Calculated properties

compound; symmetry; functional; result; experiment
CsMgSiTe3; Pbcn; r2SCAN+rVV10; enthalpy of formation -0.8 eV/atom; -
Ca3AgAlAs2Se2; Cc; HSE06; volume per atom 25 Å³ per atom; -
In2(CN2)3; P321; r²SCAN; volume per atom 14 Å³ per atom; -
CoCrO4; Cmcm; r2SCAN+U; volume per atom 12 Å³ per atom; volume = 11.92 Å³/atom (diffraction)
Sc2HfFe5Co; P-3m1; r²SCAN; "highest magnetic moment on any atom 2.57 μB; spontaneous magnetization 0.92 T; Fermi-level spin polarization magnitude 19 %; ferromagnetic stabilization energy relative to the lowest competing magnetic order 121 meV per magnetic atom"; -
TlBa22BiTh8S56; Cm; r2SCAN+rVV10; "density 4.75 g/cm3; cohesive energy (E_coh) 5.06 eV/atom"; -
BaMg4Ga(211) surface; Pmma; r²SCAN; vacuum work function 3.2 eV; -
KGa9Sn2O16; R-3m; r²SCAN; volume per atom 12 Å³ per atom; -
Cs4AgI3; P4/mmm; HSE06; calculated E_gap 1.5 eV; -
BaHfN2; Pna21; r²SCAN; "shear modulus G 31 GPa; Young's modulus E 84 GPa"; -
MgZn2BeO4; I-42m; r²SCAN; "density 4.57 g/cm3; decomposition energy (negative if stable) 76 meV per atom; cohesive energy (E_coh) 4.69 eV/atom"; -
CsZr4N5; P63/mmc; r2SCAN+rVV10; "density 6.71 g/cm3; decomposition energy (negative if stable) 17 meV per atom; cohesive energy (E_coh) 6.57 eV/atom; density of states at the Fermi level 0.19 per eV per atom"; -